According to DFT-r2SCAN, rocksalt silver monochloride has a mean clamped-ion dielectric constant of 4.690, a static refractive index n(0) averaged over directions of 2.166 and a birefringence (n_e − n_o) of 0.000. Experimentally, it has an electronic permittivity of 3.97 and a refractive index of 2 (infrared).
At the PBE+D3(BJ) level, 2H-tungsten(IV) selenide shows a mean clamped-ion dielectric constant of 13.06 and a static refractive index n(0) averaged over directions of 3.614. As measured, it has a refractive index of 4.5 (at 589 nm, only one index listed).